DFT results

Formula & Symmetry & Case & experimental value & Method & Result \\
\hline
CuZn2O3 & P3m1 & P3m1 order with 33% unlike pairs & - & PBE & lattice constant a 3.257 Å; lattice constant c 15.95 Å; density 5.495 g/cm³; mean distance to the nearest neighbour 1.981 Å \\
InGa2As2Sb & P3m1 & - & - & PBEsol & lattice constant a 4.198 Å; lattice constant c 10.43 Å; density 5.485 g/cm³; mean distance to the nearest neighbour 2.543 Å \\
B2 CoAl & Pm-3m & pressurized to 6 GPa & CoAl (CsCl type, Pm-3m) at ambient pressure: a = 2.85 Å; CoAl (Pm-3m) at ambient pressure: density 6.04 g/cm³ & r2SCAN & lattice constant a 2.795 Å; density 6.536 g/cm³; mean distance to the nearest neighbour 2.420 Å; shortest distance from Co to its first shell of neighbours 2.420 Å; longest distance from Co to its first shell of neighbours 2.420 Å; change in volume -2.794 % \\
Ga2SbAs & Pmm2 & -1% biaxial strain in the (001) plane & - & PBE & lattice constant a 4.195 Å; lattice constant b 12.62 Å; lattice constant c 6.005 Å; density 5.266 g/cm³; mean distance to the nearest neighbour 2.543 Å; shortest distance from Ga to its first shell of neighbours 2.491 Å \\
ordered Ga0.5Al0.5P0.5Sb0.5 & R3m & +3% biaxial strain parallel to (10-10) & - & PBEsol & lattice constant a 4.062 Å; lattice constant c 20.74 Å; density 4.098 g/cm³; mean distance to the nearest neighbour 2.463 Å; shortest distance from P to its first shell of neighbours 2.407 Å; longest distance from P to its first shell of neighbours 2.497 Å \\
HfVTe4 & P2/m & - & - & rev-vdW-DF2 & lattice constant a 6.552 Å; lattice constant b 3.791 Å; lattice constant c 6.613 Å; density 7.481 g/cm³; mean distance to the nearest neighbour 2.771 Å; β of the conventional cell 90.16 ° \\
tetragonal Pt2Si & - & +2.4% biaxial strain parallel to (110) & unstrained Pt2Si (I4/mmm): a = 3.933, c = 5.91 Å; unstrained Pt2Si (α, ZrH2 type, I4/mmm): density 15.196 g/cm³ (at 34 at.% Si, X-ray density) & PBE & lattice constant a 3.993 Å; lattice constant c 6.164 Å; density 14.15 g/cm³; mean distance to the nearest neighbour 2.522 Å; shortest distance from Si to its first shell of neighbours 2.522 Å; longest distance from Si to its first shell of neighbours 2.522 Å \\
WMoAgAl5 & P4/mmm & - & - & r2SCAN & lattice constant a 3.850 Å; lattice constant c 8.263 Å; density 7.085 g/cm³; mean distance to the nearest neighbour 2.722 Å; shortest distance from Mo to its first shell of neighbours 2.722 Å; longest distance from Mo to its first shell of neighbours 2.864 Å \\
ordered Hf0.5Zr0.5O2 & Pmmn & ε_[100] = +0.5%, uniaxial & - & PBE & lattice constant a 3.623 Å; lattice constant b 3.595 Å; lattice constant c 10.51 Å; density 8.100 g/cm³; mean distance to the nearest neighbour 2.071 Å; shortest distance from Hf to its first shell of neighbours 2.064 Å \\
PtNiSi & F-43m & - & - & PBE & lattice constant a 5.552 Å; density 10.94 g/cm³; mean distance to the nearest neighbour 2.404 Å \\
CuZn3Sn2 & Pmm2 & +0.5% biaxial strain parallel to (100) & - & PBEsol & lattice constant a 2.894 Å; lattice constant b 6.286 Å; lattice constant c 6.188 Å; density 7.332 g/cm³; mean distance to the nearest neighbour 2.582 Å; shortest distance from Cu to its first shell of neighbours 2.434 Å \\
hcp Co & P63/mmc & ε_[0001] = +2%, uniaxial & unstrained Co (hexagonal, P63/mmc): a = 2.51 Å; unstrained Co (α, hcp, P63/mmc): density 8.9 g/cm³ (293 K) & PBEsol & lattice constant a 2.443 Å; lattice constant c 4.042 Å; density 9.365 g/cm³; mean distance to the nearest neighbour 2.443 Å; shortest distance from Co to its first shell of neighbours 2.443 Å; longest distance from Co to its first shell of neighbours 2.465 Å \\
Pb2ZrTiO6 & P4mm & - & - & r2SCAN & lattice constant a 4.011 Å; lattice constant c 8.492 Å; density 7.894 g/cm³; mean distance to the nearest neighbour 2.070 Å; shortest distance from O to its first shell of neighbours 1.774 Å; longest distance from O to its first shell of neighbours 2.235 Å \\
VWO4 & Cmmm & pressurized to 5 GPa & - & PBEsol & lattice constant a 6.587 Å; lattice constant b 6.745 Å; lattice constant c 2.767 Å; density 8.072 g/cm³; mean distance to the nearest neighbour 1.927 Å; mean distance from the V site to its 6 nearest neighbours 1.941 Å \\
Hf3NbN4 & P-1 & ordering with C2/m symmetry, 42% of pairs unlike & - & PBE & lattice constant a 3.180 Å; lattice constant b 5.497 Å; lattice constant c 5.578 Å; density 12.38 g/cm³; mean distance to the nearest neighbour 2.229 Å \\
ordered Ge0.25Si0.75 & R3m & - & - & PBE & lattice constant a 3.920 Å; lattice constant c 19.19 Å; density 3.061 g/cm³; mean distance to the nearest neighbour 2.384 Å; shortest distance from Si to its first shell of neighbours 2.367 Å; longest distance from Si to its first shell of neighbours 2.432 Å \\